rSCAN run on VSiCSn in P3m1 (remark: doubtful: it includes the strain energy of another functional's geometry) finished: ΔEf = 0.6 eV atom⁻¹
PET-OMAD-S (machine-learned potential) run on HgZn3Te4 in P3m1 finished: elastic stiffness coefficient c44 = 16.00 GPa, Poisson's ratio (Hill) = 0.322, longitudinal wave velocity of the polycrystalline aggregate = 3.325 km s⁻¹, shear sound speed (polycrystalline) = 1.704 km s⁻¹, Debye temperature derived from elastic moduli = 183.7 K
PBE run on Ag3Cu2NiSn2 in R3m finished: N(E) within ~0.2 eV of EF = 0.364 states/eV per atom
PET-OMat-S (machine-learned potential) run on MnCo6Pt in P4/mmm, +2% uniaxial strain along [110] finished: cell volume per atom = 12 Å^3/atom
rSCAN run on LiRhAl2 in Fm-3m finished: N(E) within ~0.2 eV of EF = 0.351 states/eV per atom, average vF = 8.508 10⁵ m/s
SCAN run on SrAl2B2O7 in R32 finished: calculated minimum direct band gap = 5.198 eV
GW (G0W0@PBE) run on ScAlN2 in P4/mmm, (001) in-plane biaxial strain of -2% finished: calculated minimum direct band gap = 1.641 eV
PBEsol0 run on zinc-blende ZnSe finished: calculated minimum direct band gap = 2.707 eV; vs measured: band gap = 2.67 eV (300 K, direct)
WC run on ZrCoP in F-43m finished: calculated band gap = 1.3 eV
LDA run on Ti2CTe2 in I4/mmm (remark: without LO-TO splitting) finished: highest-frequency Γ mode without LO–TO splitting = 600 cm⁻¹
rev-vdW-DF2 run on GeSnBr2I2 in R3m, -2.4% uniaxial deformation along [1-100] finished: lattice constant a = 4.186 angstrom, c lattice constant = 40.20 angstrom, D_calc = 4.866 g/cm3, nearest-neighbor distance averaged over all atoms = 2.977 angstrom, minimum first-shell distance around I = 3.013 angstrom, longest I bond length in the first coordination shell = 3.164 angstrom
PET-OMAD-S (machine-learned potential) run on CaY6Au in P-6m2 (remark: without LO-TO splitting) finished: highest-frequency Γ mode without LO–TO splitting = 205 cm⁻¹
PBE+D3(BJ) run on zirconium disulfide in P-3m1 finished: elastic stiffness coefficient c33 = 46.53 GPa, elastic stiffness coefficient c44 = 12.84 GPa
PBEsol run on CsHClF in Ima2 finished: cell volume per atom = 24 Å^3/atom
r2SCAN run on Ti3CN2 in Immm finished: ΔEf = -1.7 eV atom⁻¹
PBEsol+SOC run on Tl2O, sheet, -1.5% biaxial strain in its plane finished: calculated minimum direct band gap = 0.737 eV
HSE06@PBE run on α-lithium aluminate, +1% uniaxial deformation along [0001] finished: calculated minimum direct band gap = 8.322 eV
r2SCAN run on LaFeAl2O6 in P4/mmm (remark: doubtful) finished: N(E) within ~0.2 eV of EF = 0.113 states/eV per atom, spin polarization ratio near the Fermi energy = -98.70 %
r2SCAN run on AuMnSi in F-43m finished: cell volume per atom = 18 Å^3/atom
HSEsol run on W2Mo2Se3Te5 in P3m1 finished: calculated band gap = 1.0 eV
r2SCAN run on B2 CoAl in Pm-3m, on the lattice of CoFe (remark: doubtful) finished: spin polarization ratio near the Fermi energy = 62.77 %
PBEsol run on Pb2SSe in P4/mmm, +2% uniaxial deformation along [001] finished: cell volume per atom = 28 Å^3/atom
r2SCAN run on Ta3NbC4 in Pmmm finished: cell volume per atom = 11 Å^3/atom
SevenNet-l3i5 (machine-learned potential) run on Ba2ZrSnO6 in P4/mmm finished: cell volume per atom = 15 Å^3/atom
PBE run on AlNbAs2Br2, nanosheet, in-plane εxx = εyy = +0.8% (remark: doubtful) finished: ionisation energy = 5.5 eV
PBE run on In2GaAlS6 in P-6m2 (remark: without LO-TO splitting) finished: highest-frequency Γ mode without LO–TO splitting = 418 cm⁻¹
PBEsol run on Mn2FePd3 in Cmmm finished: cell volume per atom = 14 Å^3/atom
PET-MAD-S 1.6 (machine-learned potential) run on rock-salt SiC in Fm-3m finished: VRH shear modulus G = 251.6 GPa, Young's modulus E in the Hill approximation = 566.5 GPa, elastic stiffness coefficient c11 = 444.0 GPa, elastic stiffness coefficient c12 = 156.5 GPa, elastic stiffness coefficient c44 = 365.9 GPa; vs measured: SiC (α, P63mc): shear modulus = 191 GPa (ceramic, extrapolated to zero porosity), Young's modulus = 414 GPa (ceramic)
r2SCAN run on ThInTe in P4/nmm finished: D_calc = 8.812 g/cm3, nearest-neighbor distance averaged over all atoms = 3.166 angstrom, lattice constant a = 4.365 angstrom, c lattice constant = 9.384 angstrom, mean bond length between the In site and its 8 nearest neighbours = 3.240 angstrom
PBEsol run on VTaO4 in P-4m2, external pressure of 4.5 GPa finished: cell volume per atom = 10 Å^3/atom
PBE run on beta-silicon nitride, P63 before optimization (remark: doubtful) finished: ΔEf = -1.0 eV atom⁻¹; vs measured: formation enthalpy = -828 kJ/mol (powder, 298.15 K, fluorine combustion calorimetry)
WC run on SnHf2SiO8 in Pm finished: ΔEf = -2.9 eV atom⁻¹